Simulation summary

- CdHg2S3(100) surface (Imm2), 10.4-Å-thick slab: WC electron affinity 4.62 eV
- BaZnO2 (Pna21), (100) surface, 9.5 Å film: r2SCAN meta-GGA electron affinity 0.74 eV
- monoclinic CsSnCl3(001) surface, 15.3-Å-thick slab: DFT-LDA electron affinity 3.54 eV [lab value: CsSnCl3 (Pm-3m): electron affinity = 3.47 eV (film, IPES aligned with DFT DOS)]
- Mg3HfTi2N6(010) surface (C2/m), 9.2-Å-thick slab: DFT (PBEsol) electron affinity 3.41 eV
- rutile-type SiO2(100) surface, 8.4-Å-thick slab: DFT-LDA electron affinity 4.23 eV [lab value: SiO2 (amorphous): electron affinity = 0.9 eV (298 K)]
- La2WN4(001) surface (Fddd), 16.4-Å-thick slab: BEEF-vdW electron affinity 3.87 eV
- TiSnS3Se (Pm), two-dimensional crystal, 2-layer: rVV10 (remark: doubtful) electron affinity 5.81 eV
- TaMoReS6, neutral Mo-on-S antisite (next to 1 Re and 2 Ta) in a sheet, 27-atom cell: DFT (PBEsol) (remark: doubtful) electron affinity 4.51 eV
- ordered GeSe0.5Te0.5(010) surface (Cm), 8.1-Å-thick slab: LAK electron affinity 3.99 eV
- ordered Hg0.4Zn0.6S(010) surface (Imm2), 9.9-Å-thick slab: GAM electron affinity 4.07 eV
- Bi2S2Te (R-3m), two-dimensional crystal, 2-layer: r2SCAN+rVV10 electron affinity 4.90 eV
- LuSeO3F(010) surface (P2_1/m), 3.4-Å-thick slab: HSE06 hybrid DFT electron affinity 2.17 eV
- Ba3Cu2O5(010) surface (Immm), 4.0-Å-thick slab: WC electron affinity 2.76 eV
- CuAlF6 (R-3), (11-20) surface, 4.8 Å film: DFT (PBEsol) electron affinity 9.08 eV
- In3AsSSe2 (Pmn21), (100) surface, 4.1 Å film: HISS electron affinity 3.48 eV
- Mg2CdZn2Se5 (Imm2), (100) surface, 8.2 Å film: DFT-LDA electron affinity 4.20 eV